* beta-quartz GeO2 (space group P6222), under 9 GPa: rigid-ion Morse (force field) (remark: doubtful: it relaxed to a cell whose proportions differ from the given one's by over 8%) atomic volume 15.9 Å^3/atom [measured: GeO2 (P42/mnm) at ambient pressure: volume 9.26 Å³/atom (diffraction)]
* Mg1 Pb2 Te8 Zn5 (space group P3m1): PBE atomic volume 33.8 Å^3/atom
* Hg1 S3 Zn2 (space group P3m1), (0001)-plane biaxial strain: +0.5%: PET-MAD-S 1.6 (machine-learned potential) atomic volume 21.7 Å^3/atom
* Al1 As2 Ga2 P1 (space group Cm), (001)-plane biaxial strain: -1%: PBEsol atomic volume 21.6 Å^3/atom
* Al3 Ga5 S2 Se6 (space group P3m1), (0001)-plane biaxial strain: +1%: SevenNet-0+D3(BJ) (machine-learned potential) atomic volume 24.4 Å^3/atom
* InGaAlP3 (space group P3m1): PBE atomic volume 22.6 Å^3/atom
* β-HGaO2 (space group Pmn21): PBEsol atomic volume 7.8 Å^3/atom [measured: HGaO2 (Pnma): volume 8.19 Å³/atom (diffraction)]
* C15 LaNi2, (110)-plane biaxial strain: -1%: PBE atomic volume 16.6 Å^3/atom [measured: unstrained LaNi2 (Fd-3m): volume 16.80 Å³/atom (diffraction)]